DFT results

When unstrained SnO2 (P42/mnm) is measured, the band gap is 3.47 eV (298 K). rutile SnO2 [P42/mnm] (+1.5% biaxial strain in the (001) plane) was studied in revPBE+D3(BJ), where its calculated minimum direct energy gap equals 0.209 eV.
In the lab, La2O3 (Ia-3) at ambient pressure shows a volume of 18.62 Å³/atom (diffraction). Within PET-OMAD-S (machine-learned potential), hexagonal La2O3 [P-3m1] (at 4 GPa) (remark: doubtful: it relaxed to a cell whose proportions differ from the given one's by over 8%) is found to have a volume of 15.3 A^3/atom.